Rb2CuTaS4(100) slab in Fddd, no. 70, 5.5 Å thin film; DFT-r2SCAN; calculated minimum direct energy gap 0.918 eV
MgCd2S3 in Cmc21, no. 36; WC; calculated minimum direct energy gap 1.889 eV
Cs3VO2S2(100) slab in Imm2, no. 44, 16.3 Å thin film; DFT-HSE06; calculated minimum direct energy gap 3.294 eV
CdZn2Se3(10-10) slab in P31m, no. 157, 18.4 Å thin film; r2SCAN+D3(BJ)-ATM; calculated minimum direct energy gap 1.881 eV
GaTeSiAs in P3m1, no. 156; HSE06+D3; calculated minimum direct energy gap 1.023 eV
antifluorite lithia; PBEsol+D3(BJ); calculated minimum direct energy gap 5.436 eV
Hf3TiS4Se4 in Cm, no. 8, two-dimensional (2D) nanosheet, number of layers: 1; HSE03; calculated minimum direct energy gap 0.894 eV; directionally averaged hole effective mass (harmonic mean) 0.194 mₑ
MgCuAs(11-20) slab in P3m1, no. 156, 8.2 Å thin film; DFT-PBEsol; calculated minimum direct energy gap 0.280 eV
Fr2PdH6(110) slab in Fm-3m, no. 225, 12.8 Å thin film; DFT-HSE06; calculated minimum direct energy gap 4.393 eV
scheelite-type calcium molybdate(001) slab, 11.3 Å thin film; revTPSS; calculated minimum direct energy gap 3.468 eV; vs experiment: bulk CaMoO4 (tetragonal scheelite, I41/a): band gap 4.5 eV (single crystal, optical absorption)
PbSnSe2 in P4/nmm, (100) surface, 6.5 Å film; DFT-HSE06; calculated minimum direct energy gap 1.099 eV
LiCaSb in Pnma, no. 62; HSE12; calculated minimum direct energy gap 1.310 eV; median optical transition energy 3.968 eV
rh-indium(III) oxide(0001) slab, 7.3 Å thin film; DFT-HSE06; calculated minimum direct energy gap 3.016 eV; vs experiment: bulk In2O3 (cubic, Ia-3): band gap 2.8 eV (direct)
ordered MoS0.5Te1.5 in C2/m, no. 12, two-dimensional (2D) nanosheet, N = 3 layers; DFT (LDA); calculated minimum direct energy gap 0.982 eV
Tl3Cd2I7(010) slab in Pbam, no. 55, 14.7 Å thin film; DFT-r2SCAN; calculated minimum direct energy gap 2.525 eV
In2AlBSb4(010) slab in Cm, no. 8, 4.3 Å thin film; DFT-HSE06; calculated minimum direct energy gap 1.804 eV
K2TlVSe4(001) slab in I-42m, no. 121, 7.6 Å thin film; DFT-HSE06; calculated minimum direct energy gap 2.474 eV
InGaSSe in Pmn21, no. 31; HSE06+D3(BJ); calculated minimum direct energy gap 2.137 eV
Al4PAsSb2 in P3m1, (11-20) surface, 6.2 Å film; DFT-HSE06; calculated minimum direct energy gap 1.293 eV
SrCuAs(11-20) slab in P63/mmc, no. 194, 8.4 Å thin film; DFT-HSE06; calculated minimum direct energy gap 1.143 eV
Cd2HgO3(010) slab in Imm2, no. 44, 16.2 Å thin film; HISS+SOC; calculated minimum direct energy gap 1.299 eV
CdZn4S2Te3(010) slab in Cm, no. 8, 8.3 Å thin film; DFT-PBEsol; calculated minimum direct energy gap 1.920 eV
GaAl2As3(10-10) slab in P63mc, no. 186, 10.4 Å thin film; DFT-HSE06; calculated minimum direct energy gap 1.933 eV
CdHg2Se3 in Cc, no. 9; HISS; calculated minimum direct energy gap 0.692 eV